Simulation summary

Ni4SiTe2 (R-3m); r²SCAN; magnetic moment 0.00 μB/atom
SnP2S6 (R3, #146); r2SCAN+rVV10; bulk modulus 25 GPa
C10H17 (P-1); HSE06+D3; computed least direct gap 3.77 eV
Au6Pd5Sb (P4/mmm, #123), spin-orbit: if heavy; the bands' velocities (r2SCAN, with PBEsol's spin-orbit correction); plasma energy in r2SCAN, with any correction for spin-orbit coupling 4.72 eV
AlCa3N (Pm-3m, #221); r²SCAN; formation energy -0.59 eV/atom
Pt2KO3 (R-3m, #166); optB86b-vdW; magnetic moment 0.00 μB/atom
PbZrS3 (Pnma), (001) surface; r2SCAN+rVV10; surface energy 0.74 J/m2
Al2TeO6 (P-31m); r²SCAN; volume 9.3 Å³/atom
YOF (P21/m); r²SCAN; bulk modulus 90 GPa
Pb11Ga2Y5 (Cmmm, #65), treated as non-magnetic; r²SCAN; formation energy -0.39 eV/atom
Co2Si3Te3 (R-3, #148); r²SCAN; bulk modulus 101 GPa
Al2MoAs2S2 (R3m, #160); HSE; computed band gap 1.29 eV
CdHgP4 (C2221, #20); r2SCAN+rVV10 with the gap of HSE06, with independent particles; film's extinction coefficient k at 365 nm 2.24; film's refractive index n at 365 nm 3.86
Mn2Y2O7 (Fd-3m, #227); r2SCAN+U; volume 11.1 Å³/atom [expt.: volume = 11.06 Å³/atom (298 K, diffraction)]
AlAsO4 (Cmmm, #65); HSE; computed band gap 3.58 eV
PdRb6Ge2S8 (P-1, #2); the Bethe-Salpeter equation (on r2SCAN's bands); binding energy of the lowest singlet exciton by the Bethe-Salpeter equation 1.505 eV; separation of the lowest singlet from the first that isn't dark 883 meV; height of the lowest singlet exciton above the lowest triplet 430.7 meV
PtMn2O6 (Pnnm, #58); r2SCAN+U; bulk modulus 233 GPa
Nb2TiZrCa4O12 (P-1, #2); r²SCAN; spin polarisation of the current, negative for the minority spin 95 %; lowest plasma frequency of any direction 1.28 eV; highest plasma frequency of any direction 2.47 eV; resistivity times mean free path 41.7 10⁻¹⁶ Ω m²; resistivity times mean free path, along the best axis 27.7 10⁻¹⁶ Ω m²; resistivity times mean free path, along the worst axis 83.9 10⁻¹⁶ Ω m²
SbTe3 (R-3m); rev-vdW-DF2; magnetic moment 0.00 μB/atom
Mo2W2C3 (P63/mmc, #194), (0001) surface plane; GGA-PBEsol; surface energy 2.73 J/m2
CdCu2O4 (I41/a, #88), temperature: 300; Boltzmann equation in r2SCAN; mean lattice thermal conductivity at 300 K by the Boltzmann equation in r2SCAN 9.09 W/(m K); lattice thermal conductivity in its worst direction at 300 K by the Boltzmann equation in r2SCAN 8.34 W/(m K); ratio of the best direction's lattice thermal conductivity to the worst's at 300 K by the Boltzmann equation in r2SCAN 1.27; mean width of the phonons, as a share of their frequency, at 300 K by the Boltzmann equation in r2SCAN 1.45 %; share of the lattice thermal conductivity that is tunnelling between modes at 300 K by the Boltzmann equation in r2SCAN 3.83 %
Bi2Nd (Cmcm, #63); r2SCAN+rVV10; density 10.18 g/cm³; energy above competing phases 32 meV/atom; states at Fermi level 0.42 per eV per atom
WTaZnN3 (P63mc, #186); HSE (remark: without spin-orbit coupling); computed band gap 0.00 eV
SnGa2MoTa8 (Cccm, #66), (010) surface plane; r²SCAN; surface energy 2.05 J/m2
CF4 phase II, (100) surface plane; r2SCAN+rVV10; surface energy 0.09 J/m2
NbAgS2 (R3m, #160); r2SCAN+rVV10; density 5.95 g/cm³; energy above competing phases 12 meV/atom; cohesive energy 4.94 eV/atom; states at Fermi level 0.07 per eV per atom
AlIn5Cu6O12 (P-31m, #162); r2SCAN+U; magnetic moment 0.00 μB/atom
NbS2 (R-3m, #166); r2SCAN+D4; magnetic moment 0.00 μB/atom
SnPd3O8 (P21/c, #14); r²SCAN; volume 10.9 Å³/atom
MoO3 (R-3, #148); r²SCAN; density 4.42 g/cm³; energy above competing phases 6 meV/atom; cohesive energy 5.60 eV/atom [expt.: MoO3 (orthorhombic, Pnma): density = 4.69 g/cm³, cohesive energy = 2136 kJ/mol (atomization energy at 0 K)]
Sc3SbTe2 (Immm, #71); r2SCAN+rVV10; spin polarisation of the current, negative for the minority spin 0.00 %; root-mean-square Fermi velocity 5.22 10⁵ m/s; lowest plasma frequency of any direction 3.71 eV; resistivity times mean free path 15.4 10⁻¹⁶ Ω m²; resistivity times mean free path, along the best axis 13.5 10⁻¹⁶ Ω m²; resistivity times mean free path, along the worst axis 18.2 10⁻¹⁶ Ω m²
Ti3ThO8 (P2/c, #13); HSE; magnetic moment 0.00 μB/atom